compound & symmetry & system & theory & remark & result & experimental value \\
\hline
Pb$_{13}$Au$_{6}$Co$_{8}$Th$_{13}$ & R3 & - & r2SCAN & the magnetic order is undecided & net spin moment 0.00 μB/atom & - \\
Ra2MnO4 & Imm2 & - & HSE06 & - & lowering of the HSE06 energy gap when all spins are set parallel 1.09 eV; HSE06 band gap in the ferromagnetic state 1.01 eV & - \\
TiSeI & P3m1 & - & r2SCAN+rVV10 & - & mass density 5.31 g/cc; formation energy with respect to competing phases 92 meV atom⁻¹; E$_{coh}$ 4.12 eV/atom; density of states at the Fermi level 0.53 per eV per atom & - \\
P$_{2}$O$_{5}$ & Cm & - & r2SCAN+rVV10 & - & mass density 2.96 g/cc; formation energy with respect to competing phases 47 meV atom⁻¹; E$_{coh}$ 5.16 eV/atom & P4O10 (H-form, R3c): density = 2.3 g/cm³; P4O10 (phase not stated): cohesive energy = 6734.3 kJ/mol (enthalpy of atomisation at 298.15 K) \\
V$_{2}$FeAg$_{2}$KO$_{8}$ & P$\bar{3}$ & - & r2SCAN+U & - & formation enthalpy -1.84 eV/atom & - \\
CoCs$_{4}$H$_{6}$ & Im$\bar{3}$m & - & r2SCAN+rVV10 & - & formation enthalpy -0.22 eV/atom & - \\
MoTi$_{2}$B$_{4}$ & Imm2 & - & r2SCAN & - & net spin moment 0.00 μB/atom & - \\
Sn$_{2}$AuRhLa$_{2}$ & P2$_{1}$/m & - & r2SCAN & - & shear modulus 28 GPa; Young's modulus E 76 GPa & - \\
Ag$_{2}$S$_{4}$O$_{13}$ & C2 & - & r2SCAN+rVV10 & - & mass density 3.56 g/cc; formation energy with respect to competing phases 33 meV atom⁻¹; E$_{coh}$ 4.04 eV/atom & - \\
Al$_{8}$Ag$_{9}$U$_{2}$ & R$\bar{3}$m & - & PBE & - & formation enthalpy -0.02 eV/atom & - \\
Al(SeO$_{3}$)Br·6H$_{2}$O & R3c & - & HSE06 & - & calculated direct band gap 5.79 eV & - \\
Pb2MnWO6 & Fm-3m & - & r2SCAN+U & - & calculated direct band gap 1.69 eV & - \\
LiOsO3 & P6322 & - & r2SCAN & - & net spin moment 0.00 μB/atom & - \\
Mn$_{3}$NiO$_{8}$ & R$\bar{3}$m & - & r2SCAN+U & - & formation enthalpy -1.49 eV/atom & - \\
MgSe & Cm & no spin & r2SCAN+rVV10 & - & V/N 24.2 Å³/atom & - \\
K$_{2}$VO$_{6}$As & Pmc2$_{1}$ & - & r2SCAN & - & shear modulus 14.9 GPa; Young's modulus E 39 GPa & - \\
AlKF$_{4}$ & P4/mbm & - & r2SCAN & - & net spin moment 0.00 μB/atom & - \\
SbAsP$_{2}$Se$_{6}$ & Cm & - & vdW-DF-cx & - & net spin moment 0.00 μB/atom & - \\
SnZrS$_{4}$ & P2/m & - & r2SCAN+rVV10 & - & V/N 23.1 Å³/atom & - \\
HP-Bi2O3 & P31c & - & r2SCAN+D4 & - & mass density 9.88 g/cc; formation energy with respect to competing phases 31 meV atom⁻¹ & Bi2O3 (α (bismite), P21/c): density = 9.371 g/cm³ (298 K, X-ray density) \\
Al$_{2}$SrSi$_{4}$ & Cmc2$_{1}$ & no spin & r2SCAN+D3 & - & mass density 2.86 g/cc; density of states at the Fermi level 0.068 per eV per atom & - \\
SrGe$_{2}$ & Imma & - & r2SCAN & - & V/N 25.6 Å³/atom & SrGe2 (P-3m1): volume = 25.11 Å³/atom (diffraction) \\
Cr$_{2}$O$_{5}$ & Pmmn & - & a learned potential, at 300 K with vibrations, on a structure that the potential relaxed and DFT didn't & - & V(300 K) from an ML potential including phonons 13.27 Å³/atom & - \\
ZrI$_{2}$ & P$\bar{3}$m1 & - & r2SCAN+D3 & - & formation enthalpy -0.88 eV/atom & ZrI2 (phase not stated): formation enthalpy = -62 kcal/mol (298 K) \\
CsFe2P2 & I4/mmm & no spin & r2SCAN & - & mass density 4.99 g/cc; E$_{coh}$ 3.75 eV/atom; density of states at the Fermi level 0.653 per eV per atom & - \\
NaY2I6 & P312 & - & HSE06 & - & calculated direct band gap 0.72 eV & - \\
SbF$_{3}$ & Pnma & - & r2SCAN & - & V/N 16.2 Å³/atom & SbF3 (Ama2): volume = 16.76 Å³/atom (diffraction) \\
CaPb2TeO6 & P21/c & - & r2SCAN & - & ε$_{elec}$ from r2SCAN 4.96 & - \\
PtCu$_{2}$Se$_{6}$ & Pnnm & - & r2SCAN & - & formation enthalpy -0.20 eV/atom & - \\
AlLi$_{2}$NaH$_{6}$ & R$\bar{3}$ & - & r2SCAN & - & net spin moment 0.00 μB/atom & - \\
Cr$_{4}$CoCuS$_{8}$ & F$\bar{4}$3m & - & r2SCAN & - & net spin moment 0.59 μB/atom & - \\
ZnCs₂Si₂P₄ & C222 & - & r2SCAN+rVV10 & - & mass density 3.91 g/cc; formation energy with respect to competing phases 180 meV atom⁻¹; E$_{coh}$ 3.36 eV/atom & - \\